First-principles data

Ge3Si13 [Cm], -0.8% biaxial strain in the (001) plane by GLLB-SC -> theoretical smallest direct gap 1.331 eV
anatase-type O$_{2}$Zr, +1% uniaxial strain along [001] by PBEsol -> static dielectric constant 15 [measured: unstrained O2Zr (phase not stated): static permittivity = 25 (approximate value)]
Bi$_{2}$MgO$_{5}$ [Cmcm, No. 63] by PBEsol -> formation energy -1.4 eV per atom
AlAs$_{5}$Ga$_{2}$In$_{2}$ [R3m, No. 160], +2% biaxial strain in the (0001) plane by GFN1-xTB (tight binding) -> energy relative to the unstrained cell 5.815 meV/atom, mean in-plane stress, positive in tension 1.867 GPa
Ge$_{2}$SbScTe$_{5}$ [P3m1, No. 156] by LDA (VWN) -> theoretical band gap 0.4 eV
zinc-blende SZn, +1% uniaxial strain along [111] by WC -> energy relative to the unstrained cell 0.714 meV/atom, uniaxial stress, positive in tension 1.184 GPa
cubic BaO$_{3}$Ti [Pm$\bar{3}$m, No. 221], at 3 GPa by MACE-MPA-0 (machine-learned potential) -> volume 13 Å³ per atom [measured: BaO3Ti (Pm-3m) at ambient pressure: volume = 12.86 Å³/atom (diffraction)]
GaSi [F$\bar{4}$3m, No. 216] by PET-OMat-S (machine-learned potential) -> volume 23 Å³ per atom
BaO$_{6}$PbSn$_{2}$ [Pmm2, No. 25] by SevenNet-l3i5 (machine-learned potential) -> bulk modulus 125 GPa
AlNi$_{2}$O$_{6}$Sb [R3, No. 146] by PBE -> mean electron effective mass 0.36 electron masses
HfMoN$_{2}$ [P4/mmm, No. 123] by WC (remark: doubtful: it includes the strain energy of another functional's geometry) -> formation energy -1.1 eV per atom
NbS$_{4}$W [P$\bar{6}$m2, No. 187] by r2SCAN+rVV10 -> volume 19 Å³ per atom
CN$_{4}$Zr$_{5}$ [R$\bar{3}$m, No. 166], +0.8% biaxial strain in the (10-10) plane by PET-OMat-S (machine-learned potential) -> volume 12 Å³ per atom
YLiTi2O6 [Pmn21] by LDA+U -> theoretical smallest direct gap 2.885 eV
FeMn$_{3}$ [Pm$\bar{3}$m, No. 221] by PBE (remark: doubtful) -> density 8.652 g/cm³, mean distance to the nearest neighbour 2.465 Å, lattice constant a 3.486 Å, mean distance from the Mn site to its 12 nearest neighbours 2.465 Å
KCaCO3F [P-6m2], -2.4% biaxial strain in the (0001) plane by WC -> energy relative to the unstrained cell 7.358 meV/atom, mean in-plane stress, positive in tension -3.629 GPa
Zn7GeO8 [Cm] by r²SCAN -> mean electron effective mass 0.18 electron masses
zinc-blende InSb [F-43m] by r2SCAN+D3(BJ)-ATM+SOC -> theoretical band gap 0.0 eV [measured: band gap = 0.17 eV (298 K, direct)]
CrFePtPd [Pmm2], +2.25% shear strain between [001] and [010] by r²SCAN -> density of states within about 0.4 eV of the Fermi level 0.727 states/eV per atom, largest spin moment on one atom 3.211 μB
Hf$_{3}$O$_{8}$Zr [Amm2, No. 38], +1.6% biaxial strain in the (001) plane, other dimensions held by HSE06@PBE -> theoretical smallest direct gap 6.259 eV
Ta2Nb3N5 [P-6m2], -0.75% biaxial strain in the (0001) plane by PBE (remark: without LO-TO splitting) -> highest zone-center phonon frequency 609 cm⁻¹
BrSSb [Pnma, No. 62] by PBE+D3(BJ) -> volume 26 Å³ per atom [measured: volume = 26.01 Å³/atom (diffraction)]
cubic LaMnO$_{3}$ by PBE -> density of states within about 0.2 eV of the Fermi level 0.214 states/eV per atom, spin polarisation near the Fermi level -21.25 %, largest spin moment on one atom 3.531 μB [measured: LaMnO3 (orthorhombic, Pnma): ordered moment = 3.7 μB (for Mn, 4.2 K)]
HfSiO4 [P21] by r²SCAN -> mean electron effective mass 0.64 electron masses